Calculated properties

| Crystal | Symmetry | System | experiment | Method | Remark | Result |
|---|---|---|---|---|---|---|
| C2N2Se2Sn | P-1, triclinic | under 1 GPa pressure | - | evGW0@r²SCAN | - | theoretical minimum direct energy gap 3.571 eV |
| NaReF6 | Fm-3m | - | - | SevenNet-0 (machine-learned potential) | - | lowest zone-center optical phonon frequency (negative if imaginary) 27.93 1/cm |
| MnN2Se2 | C2/m, monoclinic | parallel spin configuration | - | rMS-RPBEl | - | net magnetization 0.6 Bohr magnetons per atom |
| GeIr4La2Si3 | P-4m2, tetragonal | biaxial ε∥ = -1.2%, (001) plane | - | r2SCAN meta-GGA | - | theoretical band-gap energy 0.0 eV |
| In2Al2Ga2Te5Se | Cm | +4.5% uniaxial strain along [010] | - | HSE06+D3 | - | a 17.49 Å; unit cell dimension b 4.291 Å; cell length c 10.73 Å; crystallographic density Dx 4.861 g cm⁻³; mean nearest-neighbor separation 2.614 Å; d_min(Ga–first shell) 2.423 Å |
| I3OP | Pmn21, orthorhombic | uniaxial strain ε = +0.5% along [001] | - | HSE06+D3 | - | uniaxial tensile stress (negative in compression) 0.047 GPa |
| As2Sc3Se | P-3m1, trigonal | uniaxial strain ε = +1.5% along [11-20] | - | r2SCAN meta-GGA | - | DOS near EF (about ±0.2 eV) 0.286 states/eV per atom; strain energy 1.864 meV/atom; uniaxial tensile stress (negative in compression) 2.022 GPa |
| Sr2Sc2O5 | P4/mmm | -3% uniaxial strain along [100] | - | vdW-DF2 | doubtful | reciprocal of the direction-averaged inverse hole effective mass 1.257 m_0 |
| Cd4Hg2S2SeTe3 | Cm, monoclinic | at the lattice parameters of Hg2Zn4S2Te3Se | - | r2SCAN meta-GGA | doubtful: a control may not isolate what it is meant to, or may not be quite as described | mean distance d_avg of the 4 nearest atoms from the Cd site 2.605 Å |
| FH11Sc4 | Cm, monoclinic | - | - | HSE06 hybrid DFT | doubtful: it includes the strain energy of another functional's geometry | formation energy from the elements -0.8 eV atom⁻¹ |
| As2Ca2CsK | P4mm, tetragonal | - | - | LDA+SOC | - | formation energy from the elements -0.9 eV atom⁻¹ |
| C5FeS5 | C2/c, monoclinic | - | - | rev-vdW-DF2 | - | reciprocal of the direction-averaged inverse hole effective mass 1.965 m_0 |
| LiCd2GaS4 | I-4 | +4.5% biaxial strain in the (001) plane, other dimensions held | - | HSE06 hybrid DFT | - | me* 0.22 m_0 |
| Ag4In4S3Se5 | P1, triclinic | biaxial ε∥ = -1%, (001) plane | - | DFT (PBEsol) | - | strain energy 1.155 meV/atom; mean in-plane stress σ∥ (positive = tensile) -0.683 GPa |
| B4Cr2GaV | Pmmm, orthorhombic | - | - | SevenNet-l3i5 (machine-learned potential) | - | formation energy from the elements -0.5 eV atom⁻¹ |
| AlCd3Pd4 | I4/mmm, tetragonal | - | - | MACE-MPA-0 (machine-learned potential) | without LO-TO splitting | highest-frequency Γ mode without LO–TO splitting 217 1/cm |
| orthorhombic CaZrO3 | Pnma | - | - | r2SCAN meta-GGA | - | 50th-percentile optical transition energy 8.755 eV |
| Co5Cu3 | R-3m, rhombohedral | +2.25% biaxial strain in (0001), no Poisson relaxation | - | BEEF-vdW | - | net magnetization 1.0 Bohr magnetons per atom |
| BaFeLaMg2 | P4/mmm, tetragonal | biaxial ε∥ = +1%, (001) plane | - | r2SCAN meta-GGA | - | DOS near EF (about ±0.2 eV) 0.848 states/eV per atom; strain energy 0.999 meV/atom; mean in-plane stress σ∥ (positive = tensile) 0.611 GPa |
| Mo3Nb3W2 | Immm, orthorhombic | - | - | PET-OMat-S (machine-learned potential) | - | lowest zone-center optical phonon frequency (negative if imaginary) 92.99 1/cm |
| C22H14 (pentacene) | P-1, triclinic | - | optical gap = 1.78 eV (10 K, reflectance and transmission) | SCAN+rVV10 | - | theoretical minimum direct energy gap 0.606 eV |
| GePd4 | P-1, triclinic | - | - | HSE06 hybrid DFT | - | theoretical band-gap energy 0.0 eV |
| HfS6VZr | P3m1, trigonal | - | - | DFT (PBEsol) | doubtful: it includes the strain energy of another functional's geometry | formation energy from the elements -1.4 eV atom⁻¹ |
| BeCdHgS4Zn | Cm, monoclinic | - | - | PET-OMAD-S (machine-learned potential) | without LO-TO splitting | highest-frequency Γ mode without LO–TO splitting 522 1/cm |